DFT results

Au3AsS4 (Pmn21) | TASK | calculated E_g (direct): 0.340 eV
strontium cadmium antimonide (SrCd2Sb2) (P-3m1), same cell size and shape as SrCd2As2 | DFT (r2SCAN) | calculated E_g (direct): 0.908 eV
Sc2BeSiN4 (I-42m) | hybrid DFT (HSE06) | calculated E_g (direct): 4.100 eV | G_VRH: 53.31 GPa | Hill-averaged Young's modulus: 144.7 GPa | stiffness matrix element C11: 211.4 GPa | stiffness matrix element C12: 143.6 GPa | stiffness matrix element C13: 137.2 GPa
tin bismuth sulfide (SnBi4S7) (Cm) | DFT-LDA | calculated E_g (direct): 0.383 eV
CClN (I4mm), under an applied pressure of 4 GPa | HLE17 | calculated E_g (direct): 5.614 eV
C8H8N2O2 (C2/c) | evGW0@PBEsol | calculated E_g (direct): 4.912 eV
CdPb4Se3Te2 (Cm), on the lattice of CdHg4Se3Te2 | r2SCAN+rVV10 | calculated E_g (direct): 1.051 eV
LiAlSe2 (I-42d) | HSE12 | calculated E_g (direct): 4.280 eV [experiment: LiAlSe2 (Pna21): band gap 3.6 eV (powder, optical band gap)]
scandium aluminum oxide (Sc3AlO6) (R3) | WC | calculated E_g (direct): 4.359 eV
C14H10Br2 (P21/c) | HLE17 | calculated E_g (direct): 3.756 eV
In5GaAlN7 (R3m), -1.5% uniaxial strain along [0001], other dimensions held | DFT (PBEsol) | calculated E_g (direct): 0.774 eV
calcium zirconium oxide (R-3c) | v2-sregTM | calculated E_g (direct): 4.087 eV
In2Ga3Al2P7 (R3m) | hybrid DFT (HSE06) | calculated E_g (direct): 2.047 eV
C10F8 (P21/c), +0.8% uniaxial strain parallel to [010] | HSE06+D3(BJ) | calculated E_g (direct): 4.071 eV | E(ε) − E(0): 0.027 meV per atom | uniaxial tensile stress (negative in compression): 0.021 GPa
H2MgF4 (C2/m) | SCAN0 | calculated E_g (direct): 10.04 eV
InSiS3 (P-31m), +3% [1-100] uniaxial strain, lateral dimensions fixed | DD-r2SCANH | calculated E_g (direct): 3.168 eV
Al6In2Sb5As3 (P3m1), -1% equibiaxial strain in (0001) | TASK | calculated E_g (direct): 0.705 eV
cerium platinum silicide (CePtSi) (P63/mmc) | SCAN0 | calculated E_g (direct): 1.106 eV
Cu4InGaAl2S8 (Amm2), -2% uniaxial strain along [100] | PBE0-1/3 | calculated E_g (direct): 3.392 eV
potassium barium arsenide (KBaAs) (F-43m) | hybrid DFT (HSE06) | calculated E_g (direct): 1.963 eV | G_VRH: 12.07 GPa | Hill-averaged Young's modulus: 30.96 GPa | stiffness matrix element C11: 45.90 GPa | stiffness matrix element C12: 12.69 GPa | stiffness matrix element C44: 9.72 GPa
cesium mercury selenide (Cs2HgSe2) (C2/m) | hybrid DFT (HSE06) | calculated E_g (direct): 2.653 eV [experiment: Cs2HgSe2 (Pbam): band gap 2.9 eV (powder, diffuse reflectance)]
Ge5Se3Te2 (C2/m), under an applied pressure of 1.5 GPa | GW (G0W0 from r2SCAN) (remark: doubtful: the gap is so narrow that the bands may be crossed or inverted) | calculated E_g (direct): 0.144 eV
barium copper silver antimonide (Ba2CuAgSb2) (P-6m2), +2% [11-20] uniaxial strain, lateral dimensions fixed | hybrid DFT (HSE06) | calculated E_g (direct): 0.925 eV | E(ε) − E(0): 3.789 meV per atom | uniaxial tensile stress (negative in compression): 1.834 GPa
rock salt yttrium mononitride (Fm-3m), -0.5% equibiaxial strain in (111) | hybrid DFT (HSE06) | calculated E_g (direct): 1.501 eV | E(ε) − E(0): 0.911 meV per atom | ⟨σ_∥⟩ (tension positive): -2.023 GPa [experiment: unstrained YN (Fm-3m): smallest direct gap 1.45 eV (powder, optical absorption edge)]
C4H6N4O3Se2 (P-1) | HSEsol | calculated E_g (direct): 4.171 eV
BaGa4O7 (Pmn21), +1% biaxial strain in the (001) plane | DD-r2SCANH | calculated E_g (direct): 6.123 eV
C5H4N2O3Se2 (P-1), same cell size and shape as C5H4N2O3S2 | N12-SX | calculated E_g (direct): 3.091 eV
hafnium triselenide (P21/m), +0.75% uniaxial strain parallel to [010] | rev-vdW-DF2 (remark: doubtful: the gap is so narrow that the bands may be crossed or inverted) | calculated E_g (direct): 0.466 eV
radium strontium lead arsenide (RaSr2Pb6As6) (P-31m) | r2SCAN0 | calculated E_g (direct): 1.369 eV
mercury gallium fluoride (HgGaF5) (Immm) | DFT (r2SCAN) (remark: doubtful) | calculated E_g (direct): 2.683 eV
Cd4Rb3CsO2S4 (P1), same cell size and shape as CsRb3Cd4O2Se4 | DFT (PBEsol) | calculated E_g (direct): 1.485 eV
ScSeCl (Pmmn) | HSE06+D3 | calculated E_g (direct): 2.442 eV | G_VRH: 16.47 GPa | Hill-averaged Young's modulus: 40.80 GPa | Poisson's ratio from the Hill-averaged bulk and shear moduli: 0.238